{"compound": "L10 titanium monoaluminide", "method": "EAM (force field)", "cell volume per atom [Å³/atom]": 16.7}
{"compound": "Pt₃Se₄S₂", "space_group": "R3, No. 146", "system": "2D form, thickness 1 layer", "method": "r2SCAN+D3(BJ)-ATM", "remark": "doubtful", "conduction band minimum below the vacuum level [eV]": 4.19}
{"compound": "Zr₂HfSe₅Te", "space_group": "Cm, No. 8", "method": "PBE+D3(BJ)", "formation energy from the elements [eV atom⁻¹]": -1.26}
{"compound": "AlAuS₃", "space_group": "Cc, No. 9", "method": "GGA-PBEsol", "separation of the closest pair of atoms [Å]": 2.340}
{"compound": "NiCoCaAs₂", "space_group": "I4̄m2, No. 119", "method": "MACE-MPA-0 (machine-learned potential)", "remark": "without LO-TO splitting", "highest optical phonon frequency at Γ [cm⁻¹]": 225}
{"compound": "TiHf₂S₆", "space_group": "C2/m, No. 12", "system": "2D form, thickness 1 layer", "method": "optB86b-vdW", "ionization potential (IP) [eV]": 6.26}
{"compound": "Mg₂Na₂SbAs", "space_group": "Pmma, No. 51", "system": "(110) surface, film thickness 9.0 Å", "method": "GGA-PBEsol", "ionization potential (IP) [eV]": 4.06}
{"compound": "Bi₂Sb₂S₃Te₃", "system": "Br atom occupying a S lattice site (BrS) (next to 3 Sb) in a sheet, 1 of 6 replaced", "method": "PBE+D3(BJ)", "work function φ [eV]": 4.41}
{"compound": "Ir₆YLuB₄", "space_group": "P6/mmm, No. 191", "method": "GGA-PBE", "density of electronic states g(E) within roughly 0.4 eV on either side of the Fermi level [states/eV per atom]": 0.355}
{"compound": "Cd3Zn3S5Te", "space_group": "P3m1", "system": "Ga substituting for Zn (site 1 of 3), 1 in 9", "method": "GGA-PBEsol", "computed occupied-unoccupied gap [eV]": 0.000}
{"compound": "Al₄P₂AsSb", "space_group": "Cm, No. 8", "system": "(010) surface, film thickness 6.1 Å", "method": "HSE06@PBE", "remark": "doubtful: the step to a band edge, which was taken from another method's bands, may not hold here", "ionization potential (IP) [eV]": 5.68}
{"compound": "NaMnO₂ (sodium manganese(III) oxide)", "space_group": "P2/c, No. 13", "experimental value": "NaMnO2 (C2/m): ordered moment = 2.92 μB (for Mn)", "method": "HSE", "computed width of the largest electronic gap close to E_F [eV]": 3.598, "computed occupied-unoccupied gap [eV]": 3.598, "largest local spin magnetic moment μ_spin [μB]": 3.302}